First-principles data

Q: What does HSE06 give for AgBaS3Tb in C2/m, no. 12 (remark: 4f levels left out)?
A: The theoretical band-gap energy is 1.77 eV.

Q: What does r²SCAN+rVV10 give for As3K2SbTe2 in P1, no. 1?
A: The theoretical band-gap energy is 1.07 eV.

Q: What does r²SCAN+U give for K2ZnCoF6 in P4/mmm?
A: The theoretical band-gap energy is 3.92 eV.

Q: What does HSE06 give for O8Re2Zn in P-3m1, no. 164?
A: The theoretical band-gap energy is 5.45 eV.

Task: estimate the an optimally tuned hybrid with spin-orbit coupling result for Mg3Se4Zn in I-42m, no. 121.
Answer: theoretical band-gap energy 4.22 eV

Task: estimate the r²SCAN+rVV10 result for F8HfV in C2/c, no. 15.
Answer: theoretical band-gap energy 1.50 eV

Task: estimate the HSE06 result for RbCd(CO3)F in P-6c2.
Answer: theoretical band-gap energy 5.00 eV
As measured, it has a band gap of 5.35 eV (optical absorption edge).

Task: estimate the r²SCAN result for BaLiN3Np in Cmcm, no. 63.
Answer: theoretical band-gap energy 1.29 eV